{"formula": "TaW3Ge2Si6", "sg": "Cm, #8", "xc": "PBEsol", "density of electronic states g(E) within roughly 0.4 eV on either side of the Fermi level [states/eV per atom]": 0.243}
{"formula": "ordered Ga0.5Al0.5P", "sg": "P3m1, #156", "xc": "PBEsol", "density [g/cm³]": 3.246, "average nearest-neighbor distance [Å]": 2.359, "unit cell dimension a [Å]": 3.847, "lattice constant c [Å]": 19.00, "mean bond length between the P site and its 4 nearest neighbours [Å]": 2.362}
{"formula": "Bi", "sg": "I41/amd", "xc": "vdW-DF", "calculated bandgap energy [eV]": 0.0, "measured": "Bi (phase not stated): band gap = 0.8 eV (monolayer, planar honeycomb bonded to SiC(0001), topologically nontrivial gap)"}
{"formula": "Si-III", "xc": "r²SCAN", "volume per atom [Å3/atom]": 18, "measured": "volume = 18.26 Å³/atom (diffraction)"}
{"formula": "NbWSe4", "sg": "P-6m2, #187", "xc": "r²SCAN", "remark": "doubtful: it includes the strain energy of another functional's geometry", "ΔEf [eV per atom]": -0.7}
{"formula": "ordered SnS0.75Se0.5Te0.75", "sg": "Pm, #6", "case": "-2.4% uniaxial strain along [010]", "xc": "PBE+D3(BJ)", "density of electronic states g(E) within roughly 0.4 eV on either side of the Fermi level [states/eV per atom]": 0.307, "E(ε) − E(0) [meV atom⁻¹]": 3.433, "uniaxial stress σ (positive in tension) [GPa]": -1.371}
{"formula": "ordered W0.25Mo0.75N", "sg": "C2/m, #12", "xc": "PBE", "ΔEf [eV per atom]": -0.3}
{"formula": "TiSi2O6", "sg": "C2, #5", "xc": "HSE03", "calculated bandgap energy [eV]": 5.6}
{"formula": "AgAuAl", "sg": "R3m, #160", "case": "on the lattice of AgCuAl", "xc": "PBE", "average nearest-neighbor distance [Å]": 2.625, "mean bond length between the Au site and its 12 nearest neighbours [Å]": 2.805}
{"formula": "ordered Hf0.5Ti0.5Si", "sg": "Pmn2_1, #31", "case": "-1.5% biaxial strain in the (001) plane", "xc": "PBE", "volume per atom [Å3/atom]": 16}
{"formula": "ordered SnS0.25Se0.5Te0.25", "sg": "Pm, #6", "xc": "LAK", "remark": "doubtful: it includes the strain energy of another functional's geometry", "ΔEf [eV per atom]": -0.3}
{"formula": "ordered LiTa0.5Nb0.5O3", "sg": "C2/c, #15", "xc": "LDA", "ΔEf [eV per atom]": -2.9}
{"formula": "Cd2MnSiO6", "sg": "Fm-3m, #225", "xc": "PBEsol", "remark": "not the ground state", "density [g/cm³]": 6.916, "average nearest-neighbor distance [Å]": 1.946, "unit cell dimension a [Å]": 7.293, "mean bond length between the Mn site and its 6 nearest neighbours [Å]": 1.870}
{"formula": "ordered MoSe1.5Te0.5", "sg": "P3m1, #156", "case": "P3m1 order with 24% unlike pairs", "xc": "PBE+D3(BJ)", "relative energy taking the P3m1 atomic ordering with 6% unlike-species pairs as zero [meV atom⁻¹]": -0.001}
{"formula": "L12 Pt3In", "sg": "Pm-3m", "case": "-0.8% biaxial strain in the (111) plane", "xc": "PBE", "calculated bandgap energy [eV]": 0.0, "measured": "unstrained Pt3In (Cu3Au type, Pm-3m): band gap = 0 eV (a metal, no gap)"}
{"formula": "TaNb4VN6", "sg": "P-6", "case": "+1% uniaxial strain along [1-100]", "xc": "r²SCAN", "mean transverse strain ε_trans [%]": -0.253}